{"compound": "Ge5Si9", "space_group": "C2", "system": "+1.6% biaxial strain in the (001) plane", "method": "GFN1-xTB (tight binding)", "calculated electronic band gap [eV]": 0.22}
{"compound": "orthorhombic WAg", "space_group": "Cmmm", "system": "at 5 gigapascals", "method": "revPBE", "calculated electronic band gap [eV]": 0.00}
{"compound": "orthorhombic HfTa2ZrSi4", "space_group": "Pmm2", "system": "under biaxial strain of +2% in the (001) plane", "method": "SCAN", "calculated electronic band gap [eV]": 0.00}
{"compound": "cubic perovskite LaAlO3", "system": "fixed YAlO3 cell", "method": "DFT-r2SCAN", "calculated electronic band gap [eV]": 4.20, "measured": "unstrained LaAlO3 (R-3c): band gap = 5.6 eV (single crystal, optical measurement)"}